## Al3 Au2 Y1 in No. 191, neutral aluminum vacancy defect (Vac_{Al}), 54-atom cell, from the pure elements
vdW-DF2 results
remark: doubtful: it includes the strain energy of another functional's geometry
energy of formation: -0.24 eV

## Pd7 Pt2 in No. 189, (10-10) surface, 13.1 Å film
GGA-PBEsol results
surface energy γ: 1.75 J/m2

## Ir1 Sr2, thin (110)-oriented layer, about 8 Å thick, with Co for the outermost Ir
rev-vdW-DF2 results
average DOS within approximately ±0.2 eV of the Fermi level: 1.245 states/eV per atom
spin polarization ratio near the Fermi energy: -50.97 %
maximum spin magnetic moment on a single atom: 1.287 μB

## Hf2 Sb3 Sc3 in No. 193
rSCAN results
average DOS within approximately ±0.4 eV of the Fermi level: 0.603 states/eV per atom

## Pt1 Ta4 in No. 87
DFT-LDA results
remark: doubtful: it includes the strain energy of another functional's geometry
formation energy from the elements: -0.26 eV per atom

## F1 In1 O3 Se1 in No. 11, (100) surface, 8.4 Å film
r2SCAN meta-GGA results
ionization energy: 7.95 eV

## BaZrO3 in I4/mcm
rigid-ion Morse (force field) results
remark: doubtful
average volume per atom: 14.8 Å³ per atom
measured: BaZrO3 (Pm-3m): volume 14.73 Å³/atom (diffraction)

## Hf1 Pd2 Pt1 in No. 139, (100) surface, 9.9 Å film
DFT-LDA results
remark: doubtful: it includes the strain energy of another functional's geometry
surface energy γ: 2.42 J/m2

## Cd2 Co6 Si3 Zn1 in No. 65
HSE12 results
average volume per atom: 11.8 Å³ per atom

## Cu7 Ge1 in No. 225, bismuth substitutional on germanium (Bi_{Ge}), 1 in 4
r2SCAN meta-GGA results
unit-cell edge length a: 7.324 Å
⟨dNN⟩ (dopant site, 12-fold coordination): 2.698 Å
ΔV/V (per-atom volumes): 3.387 %

## Au1 Cu1 in No. 51, neutral gold antisite on the copper site (Au_{Cu}), 32-atom cell
r²SCAN+rVV10 results
average DOS within approximately ±0.4 eV of the Fermi level: 0.271 states/eV per atom

## ScCoP in Pnma, neutral H interstitial, 24-atom cell
HISS results
average DOS within approximately ±0.4 eV of the Fermi level: 0.389 states/eV per atom

## BaMoF6 in R-3, (11-20) surface, 15.9 Å film
GGA-PBEsol results
net magnetic moment μ: 0.25 μB per atom

## Mo3 Ta3 W2 in No. 166, neutral tantalum vacancy defect (Vac_{Ta}), 32-atom cell, from the pure elements
GGA-PBEsol results
energy of formation: 5.01 eV

## Ag4Zn5Al in P4/mmm, (110) surface, 7.9 Å film
HSE06 hybrid DFT results
work function Φ: 4.25 eV

## Mo7 Nb1 in No. 123, vanadium substitutional on niobium, 1 in 4
HSE06 hybrid DFT results
remark: doubtful: it includes the strain energy of another functional's geometry
ΔE_sub: -0.05 eV

## Ba1 Bi2 O6 in No. 70, (010) surface, 4.0 Å film
r²SCAN+rVV10 results
surface energy γ: 0.84 J/m2

## C1 N5 Nb4 Ta2 in No. 187, neutral nitrogen interstitial (N_{i}), 48-atom cell, from the pure elements
r²SCAN+rVV10+SOC results
remark: doubtful: it includes the strain energy of another functional's geometry
energy of formation: 2.40 eV

## Zr8C4O3 in C2/m
HISS results
average DOS within approximately ±0.4 eV of the Fermi level: 0.270 states/eV per atom

## Y4Ga2N, (001) film, about 15 Å thick (on the ordered crystal's own axes), with Dy for the outermost Y
GGA-PBEsol results
average DOS within approximately ±0.2 eV of the Fermi level: 1.663 states/eV per atom
spin polarization ratio near the Fermi energy: -72.22 %
maximum spin magnetic moment on a single atom: 4.527 μB

## Cs1 I3 Zn1 in No. 12, (110) surface, 8.2 Å film
HSEsol results
electron affinity: 2.28 eV

## B11 TiAu in P4/nmm, Mo substituting for Ti, 1 in 16
HSE06 hybrid DFT results
average DOS within approximately ±0.4 eV of the Fermi level: 0.374 states/eV per atom

## Ba1 Ir1 O6 Sb1 in No. 149
r2SCAN meta-GGA results
computed widest DOS gap near the Fermi level EF: 2.033 eV
computed energy separation between the highest filled and lowest empty states: 0.341 eV

## Sc1 Se2 Y1 in No. 164, (10-10) surface, 9.9 Å film
r2SCAN meta-GGA results
surface energy γ: 0.81 J/m2

## Co1 Ga3 in No. 136
GGA-PBEsol results
average volume per atom: 15.3 Å³ per atom
measured: volume 15.60 Å³/atom (diffraction)

## A15 Cr3Rh, zirconium substitutional on chromium (Zr_{Cr}), 1 in 24
r2SCAN meta-GGA results
remark: doubtful
average DOS within approximately ±0.4 eV of the Fermi level: 0.916 states/eV per atom
spin polarization ratio near the Fermi energy: 3.34 %
net magnetic moment of the simulation cell (spin only): 3.593 μB
maximum spin magnetic moment on a single atom: 2.977 μB

## Al4 Co1 Ni2 Ti1 in No. 123, neutral cobalt antisite on the aluminum site (Co_{Al}), 32-atom cell
HSEsol results
average DOS within approximately ±0.4 eV of the Fermi level: 0.342 states/eV per atom

## gray Se, substitutional molybdenum (Mo_{Se}), 1.85% Mo
r²SCAN+rVV10 results
net magnetic moment of the simulation cell (spin only): 2 μB
maximum spin magnetic moment on a single atom: 1.372 μB

## Ge2 Ir1 La1 Mg1, thin (100)-oriented layer, about 12 Å thick, with Y for the outermost La
HISS results
work function Φ: 3.88 eV

## Br3 Cs1 Mg1 in No. 194
GW (G₀W₀@r²SCAN) results
computed energy band gap: 6.53 eV

## Al16 Ni7 Ti6 in No. 225, neutral aluminum vacancy defect (Vac_{Al}) (12-fold site), 29-atom cell, from the pure elements
BLYP results
remark: doubtful: it includes the strain energy of another functional's geometry
energy of formation: 1.48 eV

## Mg1 Ra2 Sb2 in No. 72, germanium substitutional on antimony (Ge_{Sb}), 1 in 12
HSE12s results
computed widest DOS gap near the Fermi level EF: 0.507 eV
computed energy separation between the highest filled and lowest empty states: 0.507 eV
net magnetic moment of the simulation cell (spin only): 1 μB
maximum spin magnetic moment on a single atom: 0.336 μB